{"compound": "molybdenum diphosphide", "space_group": "#12", "system": "under 12 GPa", "measured": "MoP2 (orthorhombic Cmc21) at ambient pressure: band gap 0 eV (metallic, no gap)", "method": "HSE06", "theoretical band gap [eV]": 0.00}
{"compound": "CsSnGaF₆", "space_group": "#1", "system": "uniaxial strain ∥ [001]: -2.4%", "method": "r2SCAN", "remark": "doubtful", "energy relative to the unstrained cell [meV/atom]": 0.467, "uniaxial stress, positive in tension [GPa]": -0.346}
{"compound": "CuAgSn", "space_group": "#166", "method": "PBEsol", "remark": "without LO-TO splitting", "highest zone-center phonon frequency [cm⁻¹]": 202}
{"compound": "Mg2ZrO4", "space_group": "Pbam", "method": "M06", "theoretical smallest direct gap [eV]": 6.304}